DFT results

Mn3Ge [Pm-3m, No. 221] by DFT-PBEsol → lattice parameter a 3.593 angstrom, ρ 8.497 g/cm³, avg. NN distance r_NN 2.541 angstrom
CH8AsN3O4 [P21/c, No. 14], at 2 GPa by HSE06+D3 → lattice parameter a 5.718 angstrom, b 12.99 angstrom, length of lattice vector c 7.799 angstrom, ρ 2.306 g/cm³, avg. NN distance r_NN 1.131 angstrom, minimum first-shell distance around N 1.010 angstrom; vs experimental value: CH8AsN3O4 (P21/c): a = 6.157, b = 13.705, c = 7.721 Å (single crystal, 295 K, single-crystal X-ray diffraction, on the paper's own axes)
ordered AlP0.2Sb0.8 [I-4, No. 82], at 3 GPa by DFT-HSE06 → lattice parameter a 9.377 angstrom, length of lattice vector c 5.937 angstrom, ρ 4.154 g/cm³, avg. NN distance r_NN 2.491 angstrom, minimum first-shell distance around P 2.365 angstrom, maximum first-shell bond length around phosphorus 2.365 angstrom
scheelite lutetium vanadate by DFT-r2SCAN → lattice parameter a 4.981 angstrom, length of lattice vector c 11.00 angstrom, ρ 7.053 g/cm³, avg. NN distance r_NN 1.825 angstrom, minimum first-shell distance around V 1.729 angstrom, maximum first-shell bond length around vanadium 1.729 angstrom; vs experimental value: LuVO4 (zircon-type, I41/amd): density = 6.266 g/cm³ (single crystal, 296 K, X-ray density, single-crystal X-ray diffraction)